LDA run on Mo2ReS5Se (P3m1) finished: N(E) within ~0.2 eV of EF = 0.406 states/eV per atom, degree of spin polarisation around EF = 10.30 %, maximum spin magnetic moment on a single atom = 0.317 Bohr magnetons
r²SCAN run on cubic Ca₃AsI₃ (Pm3̄m) finished: lowest ω_opt(Γ) (< 0 if imaginary) = 29.95 cm⁻¹
r²SCAN run on laffittite (AgHgAsS₃), -0.8% biaxial strain parallel to (010) finished: E(ε) − E(0) = 0.622 meV atom⁻¹, mean in-plane stress σ∥ (positive = tensile) = -0.498 GPa
PET-OMAD-S (machine-learned potential) run on ZnHgSSe (P3m1), at 1.5 GPa finished: volume = 23 Å³ per atom
GGA-PBEsol run on 2H-carborundum, hexagonal wurtzite as starting point finished: energy relative to the P3m1 phase = 2.08 meV atom⁻¹
GW (G0W0@PBEsol) run on wurtzite gallium mononitride, +1% biaxial strain parallel to (0001) finished: computed bandgap = 3.0 eV [experiment: unstrained GaN (hexagonal, P63mc): band gap 3.4 eV]
TPSS run on Au (Fm-3m) finished: N(E) within ~0.2 eV of EF = 0.283 states/eV per atom, avg. Fermi velocity vF = 13.52 10⁵ m/s, polycrystalline shear modulus in the Voigt-Reuss-Hill approximation = 27.20 GPa, Young's modulus (Voigt–Reuss–Hill average) = 77.62 GPa, elastic modulus C11 = 196.6 GPa, elastic modulus C12 = 167.4 GPa [experiment: shear modulus 28.5 GPa (fcc), Young's modulus 80 GPa (fcc, 298 K), C11 186 GPa (fcc, single crystal, 298 K), C12 162.98 GPa (single crystal, 296.5 K)]
GGA-PBE run on hexagonal close-packed elemental rhodium finished: volume = 14 Å³ per atom [experiment: Rh (Fm-3m): volume 13.75 Å³/atom (diffraction)]